DFT results

LDA predicts that wurtzite AlN ((0001) in-plane biaxial strain of -2.4%) (remark: without LO-TO splitting) has a highest optical phonon frequency at Γ of 755 1/cm. Measurements on AlN (F-43m) find a highest zone-centre phonon of 646 cm⁻¹ (film, infrared spectroscopic ellipsometry). PBEsol predicts that a two-dimensional structure of Cr2F3Cl3 (+2.4% in-plane uniaxial strain perpendicular to the shortest lattice vector) has a mean NN distance of 2.090 Å, a distance between the outermost atomic planes of 2.338 Å, a shortest bond length from Cr to its first coordination sphere of 1.961 Å, a maximum distance from Cr to its first-shell neighbors of 1.970 Å and an in-plane transverse strain of -0.812 %. PBEsol predicts that ScTaO4 [Cmc21] (+3% uniaxial strain along [010], other dimensions held) has an elastic strain energy of 5.669 meV per atom and a σ (uniaxial, tension positive) of 5.419 GPa. vdW-DF-cx predicts that VPtSe4 [#12] has a mean density of states in a window of roughly ±0.2 eV centred on EF of 0.411 states/eV per atom, a spin polarization near EF of 64.09 % and a maximum atom-resolved spin moment of 1.415 Bohr magnetons. HSE06@PBE predicts that WMoO6 [Cmcm] has a theoretical Eg^dir of 1.521 eV. PBE+D3(BJ) gives ZrVS2Se2 [#164] a net magnetic moment μ of 0.18 μB per atom. GFN1-xTB (tight binding) predicts that ordered Ga0.75Al0.25P [#156] has a mean atomic volume of 22.2 A^3/atom. HSE06 predicts that HfAuAl [#216] has a theoretical Eg^dir of 1.120 eV. PET-OMat-S (machine-learned potential) gives TaGe [#216] an elastic stiffness coefficient c11 of 89.63 GPa, an elastic stiffness coefficient c12 of 88.98 GPa and an elastic stiffness coefficient c44 of -15.80 GPa. rev-vdW-DF2 predicts that a sheet of SnPtS2Se2 (+1% uniaxial strain in its plane, at right angles to a shortest lattice vector) has an average electron effective mass of 0.50 m_0. PBE predicts that CaY [#221] has a bulk modulus B of 28 GPa. WC predicts that PbSrF2I2 [R-3m] (remark: doubtful: it includes the strain energy of another functional's geometry) has a formation enthalpy of -2.21 eV atom⁻¹. rigid-ion Morse (force field) gives ZrSi2O6 [#21] (+4.5% shear, axes [001] and [100]) an elastic strain energy of 0.980 meV per atom and a shear stress of 0.487 GPa. rev-vdW-DF2 predicts that Pb2Si3C3Sn2 [R3m] has a mean density of states in a window of roughly ±0.2 eV centred on EF of 0.312 states/eV per atom. revPBE+D3(BJ) gives InPbO2 [P4/mmm] a theoretical band gap of 0.00 eV. PBE predicts that Y2O3 [#191] has a static dielectric constant of 11.9. When Y2O3 (Ia-3) is measured, the static permittivity is 15 (gate dielectric). PBEsol gives matlockite-type SrFBr [#129] a mean atomic volume of 21.3 A^3/atom. PET-OMat-S (machine-learned potential) predicts that antifluorite Mg2Pb (uniaxially strained by +3% along [001]) (remark: without LO-TO splitting) has a highest optical phonon frequency at Γ of 194 1/cm. SevenNet-l3i5+D3(BJ) (machine-learned potential) gives Ge5HfN8 [#82] (remark: without LO-TO splitting) a highest optical phonon frequency at Γ of 856 1/cm. PBE0@PBE predicts that Li2ZrF6 [P-31m] (+1% biaxial strain in the (0001) plane) has a theoretical band gap of 10.28 eV. PET-MAD-S 1.6+D3(BJ) (machine-learned potential) predicts that ZnTe [#180] has a mean atomic volume of 25.4 A^3/atom. Experimentally, ZnTe (F-43m) has a volume of 28.22 Å³/atom (diffraction). PBE predicts that VHfCN [#123] (remark: doubtful) has a maximum atom-resolved spin moment of 0.222 Bohr magnetons. MACE-MPA-0 (machine-learned potential) gives Pd3Pt3GeSi2 [#174] an elastic stiffness coefficient c44 of 58.36 GPa. r2SCAN gives ordered PbZr0.5Ti0.5O3 [#123] (P4/mmm starting geometry) a lattice constant a of 4.072 Å, a lattice parameter c of 8.062 Å, a theoretical density of 8.066 g/cm³, a mean NN distance of 2.149 Å and a d_min(Pb–any atom) of 2.786 Å. EAM (force field) predicts that FePtPdNi [Pmmm] (-3.6% biaxial strain in the (010) plane) has a mean atomic volume of 12.5 A^3/atom. PBE predicts that CdSb [#61] ((010) in-plane biaxial strain of -1%) (remark: doubtful) has an elastic strain energy of 1.455 meV per atom. PBE gives ordered CdS0.25Se0.25Te0.5 [#6] (P = 1.5 GPa) a maximum distance from Cd to its first-shell neighbors of 2.831 Å and a volumetric change of -3.340 %. rVV10 gives SnHgTiTe4 [#160] a mean density of states in a window of roughly ±0.2 eV centred on EF of 0.536 states/eV per atom, a spin polarization near EF of 53.79 % and a maximum atom-resolved spin moment of 0.425 Bohr magnetons. EAM (force field) gives PtCu3Al4 [#123] ((001) in-plane biaxial strain of +1.5%) an elastic strain energy of 1.799 meV per atom and an average in-plane stress (tensile positive) of 1.370 GPa. SCAN predicts that La2Zr2O7 [#227] (uniaxially strained by -1.6% along [001]) has a theoretical Eg^dir of 4.310 eV. rigid-ion Morse (force field) predicts that clinoenstatite (MgSiO3) [P21/c] has a mean atomic volume of 10.7 A^3/atom. In the lab, MgSiO3 (P21/c) shows a volume of 10.46 Å³/atom (diffraction). PET-OMAD-S (machine-learned potential) predicts that hcp Tc [#194] (uniaxially strained by +2.4% along [1-100]) has an elastic strain energy of 4.946 meV per atom and a σ (uniaxial, tension positive) of 5.591 GPa.